First-principles data

Au2ZnSnS4 [I-42m, tetragonal]; PBEsol; formation energy per atom -0.24 eV per atom
CdO [F-43m, cubic]; PBE; Voigt–Reuss–Hill shear modulus 18.10 GPa; Hill-averaged Young's modulus 51.03 GPa; elastic stiffness c11 104.3 GPa; elastic stiffness c12 88.56 GPa; elastic stiffness c44 31.25 GPa
Ti3WIrCu5 [Amm2, orthorhombic]; LDA; density of electronic states g(E) within roughly 0.2 eV on either side of the Fermi level 0.677 states/eV per atom
HfZr2CN2 [P3m1, trigonal], under 6 GPa pressure; PBE; mean atomic volume 12.0 Å^3/atom
Bi3SbSe3Te3 [R3m]; PET-MAD-S 1.6+D3(BJ) (machine-learned potential); mean atomic volume 31.1 Å^3/atom
24R-SiC, +2.4% biaxial strain parallel to (0001); MACE-MPA-0 (machine-learned potential); mean atomic volume 11.0 Å^3/atom [expt.: unstrained SiC (24-layer polytype, R3m): volume 10.37 Å³/atom (diffraction)]
MoPtS4 [P2/m, monoclinic]; r2SCAN (remark: doubtful: it includes the strain energy of another functional's geometry); formation energy per atom -0.41 eV per atom
HfZrSnS6 [P3m1, trigonal]; r2SCAN+D3(BJ); density 4.740 g/cm3; ⟨d_NN⟩ 2.555 Å; a 3.650 Å; unit cell dimension c 17.64 Å; avg. NN distance at the S site (3 neighbors) 2.555 Å
CdAl2SnO6 [P-6m2, hexagonal]; MACE-MPA-0 (machine-learned potential) (remark: without LO-TO splitting); highest-frequency Γ mode without LO–TO splitting 705 cm⁻¹
VMoSi4 [F222]; MACE-MPA-0 (machine-learned potential); formation energy per atom -0.47 eV per atom
alpha-cristobalite GeO2; PBE; mean atomic volume 15.1 Å^3/atom [expt.: GeO2 (P42/mnm): volume 9.26 Å³/atom (diffraction)]
KO [P-62m, hexagonal]; PBEsol; frequency of the lowest Γ-point optical mode (negative values denote imaginary frequencies) 105.8 cm⁻¹; direction-averaged optical dielectric constant 2.622; orientationally averaged refractive index in the long-wavelength limit 1.619; birefringence (n_e − n_o) 0.068
VTa2NbC4 [Pmm2, orthorhombic], uniaxial strain ε = -0.75% along [100]; r2SCAN; mean atomic volume 10.7 Å^3/atom
ordered Ca0.5Sr0.5Hf0.5Ti0.5O3 [Pmm2, orthorhombic]; PBEsol; Voigt–Reuss–Hill shear modulus 60.05 GPa; Hill-averaged Young's modulus 156.6 GPa
Sc2BiSbSe4Te2, freestanding sheet, biaxial in-plane strain ε = -1%; r2SCAN; theoretical E_gap 1.47 eV
WMoN2 [Pmm2], +1.5% uniaxial strain along [100]; PET-OMAD-S (machine-learned potential); mean atomic volume 10.1 Å^3/atom
TaCr3Si4 [R3]; r2SCAN; mean atomic volume 12.9 Å^3/atom
Ag3CuIn8 [C222, orthorhombic], uniaxial strain ε = -1.6% along [100]; r2SCAN; a 5.495 Å; lattice parameter b 9.537 Å; unit cell dimension c 9.903 Å; density 8.355 g/cm3; ⟨d_NN⟩ 2.851 Å; smallest first-neighbour distance of copper 2.748 Å
La2FeAlO6 [R-3, rhombohedral], uniaxial strain ε = -4.5% along [0001]; PBEsol; total magnetic moment per atom 0.10 μ_B/atom
Cs2PdAgF6 [Fm-3m, cubic]; PET-MAD-S 1.6 (machine-learned potential); frequency of the lowest Γ-point optical mode (negative values denote imaginary frequencies) -69.92 cm⁻¹
Ti2Mo5CrN8 [P3m1], +3% biaxial strain in the (0001) plane; PBE; mean atomic volume 10.2 Å^3/atom
ordered Mg0.2Cd0.8Se0.4Te0.6 [I-4m2, tetragonal]; LDA (remark: doubtful: it includes the strain energy of another functional's geometry); formation energy per atom -0.55 eV per atom
CaGa5 [P-6m2, hexagonal]; PBEsol (remark: doubtful); unit cell dimension c 12.72 Å
ordered Ba0.5Sr0.5Ti0.5Hf0.5O3 [I-4, tetragonal], +1% biaxial strain parallel to (110); PBEsol; mean atomic volume 13.2 Å^3/atom